Simulation summary

crystal & symmetry & system & measured & method & remark & result \\
\hline
Pt3TiNi2Al9 & R3 & - & - & r²SCAN & - & D(E) averaged from about 0.4 eV below to about 0.4 eV above E_F 0.393 states/eV per atom; energy of mixing ΔE_mix (reference states: PtNiAl3 and PtTiAl3, both in space group P3m1) 69.52 meV per atom \\
D011 NiAl3 & - & point defect Fe_Al (3-fold site), 4.17% Fe-doped & - & rMS-RPBEl & - & D(E) averaged from about 0.4 eV below to about 0.4 eV above E_F 0.339 states/eV per atom; near-E_F spin polarization -6.34 %; net spin magnetization integrated over the cell 2.03 Bohr magnetons; largest atomic spin magnetic moment 2.120 Bohr magnetons \\
monoclinic Zr3SiGe2 & C2/c & - & - & TPSS & - & D(E) averaged from about 0.4 eV below to about 0.4 eV above E_F 0.366 states/eV per atom \\
hexagonal SrCuSb & P63/mmc & - & shear modulus 35 GPa (polycrystal, 99% dense, 295 K, sing-around ultrasonics), Young's modulus 85 GPa (polycrystal, 99% dense, 295 K, sing-around ultrasonics), longitudinal speed of sound 4.24 km/s (at room temperature, by ultrasonic pulses, on a polycrystal), transverse speed of sound 2.5 km/s (polycrystal, 295 K, ultrasonic pulse) & PBEsol & - & D(E) averaged from about 0.4 eV below to about 0.4 eV above E_F 0.256 states/eV per atom; G_Hill 36.59 GPa; E_VRH 89.67 GPa; isotropic Poisson ratio (VRH) 0.225; longitudinal acoustic velocity (polycrystalline average) 4.147 km s⁻¹; polycrystalline shear wave velocity 2.469 km s⁻¹ \\
tetragonal Pt5TlAs & P4/mmm & point defect Pt_As⁰, 28 atoms per supercell & - & MGGAC & - & D(E) averaged from about 0.4 eV below to about 0.4 eV above E_F 0.504 states/eV per atom \\
orthorhombic WPt2 & Immm & - & - & r²SCAN & - & D(E) averaged from about 0.4 eV below to about 0.4 eV above E_F 0.501 states/eV per atom \\
tetragonal Pt5SnP & P4/mmm & point defect Ir_Pt (11-fold site), 1/20 substitution & - & HSE12 & - & D(E) averaged from about 0.4 eV below to about 0.4 eV above E_F 0.224 states/eV per atom \\
α-Sn & Fd-3m & point defect Co_Sn, 1/32 substitution & - & HSE06 & doubtful & D(E) averaged from about 0.4 eV below to about 0.4 eV above E_F 0.201 states/eV per atom; near-E_F spin polarization 27.62 %; net spin magnetization integrated over the cell 2.111 Bohr magnetons \\